Calculated properties

Pd2PtIn (space group P4/mmm); r2SCAN meta-GGA; V/N: 16 A^3/atom
Pt3Au (space group R-3m, rhombohedral); r2SCAN meta-GGA; V/N: 16 A^3/atom
OsI2F6 (space group P-1); r2SCAN+rVV10; V/N: 19 A^3/atom
LuFeTeO6 (space group P-31c); r2SCAN+U; V/N: 12 A^3/atom
Sr4Cu2Zn3 (space group C2/m, monoclinic); r2SCAN meta-GGA; V/N: 27 A^3/atom
ordered Sr0.5Ca0.5 (space group P4/mmm, tetragonal); r2SCAN meta-GGA; V/N: 50 A^3/atom
CoSc6Se5 (space group C2/m, monoclinic); r2SCAN meta-GGA; V/N: 20 A^3/atom
K2NaCoH6 (space group Fm-3m, cubic); r2SCAN meta-GGA; V/N: 12 A^3/atom
BaAg3In4 (space group P4/mmm, tetragonal); r2SCAN meta-GGA; V/N: 26 A^3/atom
LiSrLa3FeO8 (space group Amm2, orthorhombic); r2SCAN+U; V/N: 13 A^3/atom
Ag4Au3Sn2 (space group C2/m, monoclinic); r2SCAN meta-GGA; V/N: 19 A^3/atom
TlScSeS (space group R3m, rhombohedral); r2SCAN+rVV10; V/N: 24 A^3/atom
Ba2PdNpS6 (space group C2/m, monoclinic); r2SCAN+rVV10; V/N: 24 A^3/atom
CoRhAs (space group F-43m, cubic); r2SCAN meta-GGA; V/N: 14 A^3/atom; vs experiment: CoRhAs (Pnma): volume = 12.99 Å³/atom (diffraction)
SrCo2(HAsO4)(AsO4)(OH)·H2O (space group P2_1/c, monoclinic); r2SCAN+U; V/N: 11 A^3/atom
ScMgGaAl (space group Pmmm, orthorhombic); r2SCAN meta-GGA; V/N: 18 A^3/atom